crystal & space group & system & experiment & theory & remark & result \\
\hline
Sn2Si4CGe5 & No. 1 & neutral interstitial Ge, supercell size: 24 atoms & - & DFT-LDA & - & computed gap between filled and empty levels 0.000 eV \\
Gd2O2Se & No. 164 & - & band gap = 3.6 eV (powder) & GGA-PBE & - & computed band gap 1.34 eV \\
W3S4Se2 & No. 8 & 2D sheet, 1-layer & - & rev-vdW-DF2 & doubtful & electron effective mass 0.34 m_e \\
Zr4CuHg & P4/mmm & neutral Cu vacancy, 24-atom cell & - & GGA-PBE & - & density of states within about 0.4 eV of the Fermi level 0.864 states/eV per atom \\
TiMoS2Se2 & No. 156 & neutral interstitial Mo, 24-atom supercell, referenced to the pure elements & - & rev-vdW-DF2 & doubtful: it includes the strain energy of another functional's geometry & formation energy -1.05 eV \\
AlN & - & (110) film, about 9 Å thick & - & PBE+D3 & - & computed smallest direct gap 1.101 eV \\
RbZnBr3 & No. 194 & (10-10) facet, film thickness 12.7 Å & - & GGA-PBEsol & - & surface energy 0.09 J/m2 \\
YTaO4 & P21 & - & YTaO4 (P2/c): volume = 12.21 Å³/atom (diffraction) & MACE-MPA-0 (machine-learned potential) & - & volume 12.3 Å³/atom \\